Calculated properties

Crystal	Symmetry	Case	Functional	Remark	V/N [Å^3/atom]	observed
Mo2Cr3Fe	R-3m	at p = 8 GPa	SCAN	-	12.1	-
BaAg2SiSe4	I-42m	biaxially strained by +0.5% in the (001) plane	MS-B86bl	-	27.0	-
NbIrCo	P63/mmc	at 8 GPa	r²SCAN+SOC	-	13.5	-
RhPdZnAl	P4mm	-	N12	doubtful: it relaxed to a cell whose proportions differ from the given one's by over 8%	13.6	-
Ag3BiSe4	I-42m	-	TM	-	27.7	-
RuNiRh	I4mm	-	TM	-	12.7	-
Ti4CO	P2/m	-	MACE-MPA-0 (machine-learned potential)	-	12.6	-
Ge3P4	P-43m	-	r²SCAN+D3(BJ)	-	20.0	-
AlInTe2	P4/mmm	-	r2SCAN meta-GGA	-	27.7	-
Mn4Fe	I4/m	at p = 6 GPa	r2SCAN meta-GGA	doubtful: it relaxed to a cell whose proportions differ from the given one's by over 8%	10.7	-
BaCu2O2	I41/amd	-	PET-OMat-S (machine-learned potential)	-	17.0	volume = 16.48 Å³/atom (diffraction)
L12 Pt3Al	-	biaxially strained by -0.8% in the (110) plane	r²SCAN-L	-	14.9	-
CoNiTe2O2	P4mm	-	r2SCAN meta-GGA	doubtful	17.9	-
Ba3P2O2Se6	P-3m1	-	r²SCAN+rVV10	-	27.4	-
MgZn3Se3Te	Amm2	-	DFT (PBEsol)	-	24.7	-
ZnV2O6	C2	-	DFT (PBEsol)	doubtful: this method may have relaxed the cell to another structure than the given one	13.1	volume = 11.07 Å³/atom (diffraction)
NiAs-type ScTe	P63/mmc	uniaxial strain ε = +2% along [1-100]	r2SCAN meta-GGA	-	25.9	-
TaTi2Ru	P4/mmm	-	TM	-	15.8	-
Ta2NbAu6Ga3	Cmmm	-	DFT (PBEsol)	-	16.8	-
HfPd3	Pm-3m	-	optB86b-vdW	-	15.7	HfPd3 (P63/mmc): volume = 15.57 Å³/atom (diffraction)
Li2SnO3	Cmc21	-	rigid-ion Morse (force field)	-	11.9	-
Sr2CN2F2	P-3m1	-	DFT (PBEsol)	-	16.6	-
W2IrPt	P4/mmm	-	r²SCAN+SOC	-	15.1	-
Ga2Al5P4Sb3	R3m	+4.5% biaxial strain in the (11-20) plane	SevenNet-l3i5 (machine-learned potential)	-	25.9	-
TiMnRhGe	F-43m	-	SCAN	-	13.0	-
Ta3CrMo2	P4/mmm	-	MS-B86bl	-	15.9	-
Pt2SSe2Te	P3m1	-	vdW-DF3-opt2	-	20.9	-
CuAlSe2	P3m1	-	SevenNet-0 (machine-learned potential)	-	22.5	CuAlSe2 (I-42d): volume = 21.54 Å³/atom (diffraction)
Sc3CuGa2AlGe2	Amm2	-	DFT (PBEsol)	-	16.8	-
Ag5InSb	P4/mmm	-	BEEF-vdW	-	21.9	-
MgZnLa4N4	Cmmm	-	PET-OMAD-S (machine-learned potential)	-	18.5	-
Pb2BiI	R-3m	-	PET-OMAD-S (machine-learned potential)	-	35.7	-